Crystal	Symmetry	System	Theory	Remark	Maximum zone-center phonon frequency (no LO-TO splitting) [cm^-1]	expt.
V3Ag	Pm-3n	-	MACE-MPA-0 (machine-learned potential)	without LO-TO splitting	176	-
Ca2OTe	P4/nmm	-	DFT (r2SCAN)	without LO-TO splitting	421	-
WTaS3Se	P3m1	-	r2SCAN+rVV10	without LO-TO splitting	390	-
Ti3Zn	Pm-3n	-	hybrid DFT (HSE06)	without LO-TO splitting	356	-
CoIn	Pm-3m	-	MACE-MPA-0 (machine-learned potential)	without LO-TO splitting	181	-
antiperovskite Ca3SnO	Pm-3m	+2.25% biaxial strain parallel to (110)	PET-OMat-S+D3(BJ) (machine-learned potential)	without LO-TO splitting	292	-
GaSb-I	-	-1% biaxial strain parallel to (001)	DFT-PBEsol	without LO-TO splitting	223	GaSb (F-43m): highest zone-centre phonon = 226 cm⁻¹ (by Raman scattering, on a bulk sample)
Ba2SrCaO4	P2/m	+1.8% shear strain between [100] and [010]	DFT-PBEsol	without LO-TO splitting	429	-
ordered Mo0.5W0.5Ge2	Cmmm	-	hybrid DFT (HSE06)	without LO-TO splitting	280	-
RhPdAg4	Pmmm	-	DFT (r2SCAN)	without LO-TO splitting	187	-
TiCu2Ga	P4/mmm	-	DFT (LDA)	without LO-TO splitting	290	-
Ti2Sn	I4/mmm	-	rev-vdW-DF2	without LO-TO splitting	253	-
Sn	Cmcm	-	DFT-PBEsol	without LO-TO splitting	202	Sn (β-Sn, I41/amd): highest zone-centre phonon = 132.5 cm⁻¹ (Γ5 mode, neutron scattering)
AuInGa2	P4/mmm	in the AuInSn2 lattice	DFT (r2SCAN)	without LO-TO splitting	112	-
Mg3Hf3NiPd5	Cmm2	pressurized to 16 GPa	PET-MAD-S 1.6 (machine-learned potential)	without LO-TO splitting	341	-
InGa2BSb4	Pm	-	MACE-MPA-0 (machine-learned potential)	without LO-TO splitting	409	-
MgHgZn2Se4	P-4m2	-3% biaxial strain in the (001) plane	WC	without LO-TO splitting	349	-
La3YSe6	P3m1	-	DFT-PBEsol	without LO-TO splitting	198	-
ZnCd3SSe2Te	Cm	+3% uniaxial deformation along [010], cell otherwise fixed	Stillinger-Weber (force field)	without LO-TO splitting	388	-
Cs3TlF4	R3m	-1% biaxial strain parallel to (0001)	DFT-PBEsol	without LO-TO splitting	205	-
BaAgN2	P4/mmm	-	DFT-PBEsol	without LO-TO splitting	526	-
Cd2Hg2ZnS5	R3m	+1.5% biaxial strain in the (0001) plane, other dimensions held	DFT (r2SCAN)	without LO-TO splitting	312	-
AuCuBr6	R-3	-	DFT-PBEsol	without LO-TO splitting	200	-
MgScInZn	Pmmm	-	PET-OMat-S (machine-learned potential)	without LO-TO splitting	257	-
InSb-I	-	+3.6% uniaxial deformation along [110], cell otherwise fixed	GAM	without LO-TO splitting	150	unstrained InSb (F-43m): highest zone-centre phonon = 179.5 cm⁻¹ (300 K, THz-TDS and far-FTIR reflectivity)
Ba2Au4ZnGaIn2	C222	+2% biaxial strain parallel to (001)	hybrid DFT (HSE06)	without LO-TO splitting	146	-
Mn2InP2	Cmmm	in the Mn2InB2 lattice	DFT (r2SCAN)	without LO-TO splitting	676	-
Mg2Sn2Se3Te	Cm	-1% biaxial strain in the (100) plane	DFT-PBEsol	without LO-TO splitting	238	-
B20 CoSi	-	-1.2% [110] uniaxial strain	DFT-PBEsol	without LO-TO splitting	445	unstrained CoSi (B20 cubic, P213): highest zone-centre phonon = 423.4 cm⁻¹ (single crystal, 40 K, inelastic neutron scattering)
Rb2PdHg2Cl8	C2/m	-	DFT-PBEsol	without LO-TO splitting	341	-
Cd3HgS3Te	P3m1	-	DFT (r2SCAN)	without LO-TO splitting	283	-
LaO2	C2/m	-	DFT-PBEsol	without LO-TO splitting	864	-